## Zr₅CuPb₃ (space group P6₃/mcm), under 2 GPa
MACE-MPA-0 (machine-learned potential) results
remark: without LO-TO splitting
highest zone-center phonon frequency: 210 cm-1

## HfSiO₄ (hafnium orthosilicate) (space group F4̄3m), under biaxial strain of -1% in the (001) plane
GGA-PBE results
volume: 23 Å³/atom
experiment: unstrained HfSiO4 (I41/amd): volume 10.73 Å³/atom (diffraction)

## Na3TaSb2O9 (space group P-3m1)
MACE-MPA-0+D3(BJ) (machine-learned potential) results
volume: 12 Å³/atom

## TiSSe (space group P3m1)
PBE+D3(BJ) results
density: 4.467 g/cm³
mean distance to the nearest neighbour: 2.480 Å
lattice constant a: 3.379 Å
lattice constant c: 23.90 Å
mean distance from the Ti site to its 6 nearest neighbours: 2.494 Å

## rutile (titania), under biaxial strain of -3% in the (001) plane
SCAN results
computed smallest direct gap: 2.207 eV
experiment: unstrained TiO2 (rutile, P42/mnm): smallest direct gap 3.2 eV

## TaNbS₅ (space group Imma), under 2 GPa
GGA-PBE results
longest distance from Ta to its first shell of neighbours: 2.634 Å
change in volume: -2.558 %

## LiZnN (space group F-43m)
GGA-PBEsol results
remark: without LO-TO splitting
highest zone-center phonon frequency: 483 cm-1

## MgZnO₂ (space group P4/mmm), under biaxial strain of +1% in the (001) plane
PET-OMAD-S (machine-learned potential) results
volume: 10 Å³/atom